Computed values

compound, space group, lab value, theory, atomic volume [Å³ per atom]
BaGeSi3O9, "P-6c2, no. 188", -, r²SCAN, 12.9
Zr3Ti2Si3, "P6_3/mcm, no. 193", -, r²SCAN, 17.5
HoIrSi3, I4mm, -, r²SCAN, 16.9
SrSbS3, "Cc, no. 9", -, r2SCAN+rVV10, 28.0
Ca2AcCu2Si2, "C2/m, no. 12", -, r²SCAN, 24.0
tetragonal rhenium disilicide, -, volume = 12.58 Å³/atom (diffraction), r²SCAN, 13.0
LaCuPb, F-43m, -, r²SCAN, 26.2
ZrSiSb, "P4/nmm, no. 129", -, r2SCAN+rVV10, 20.2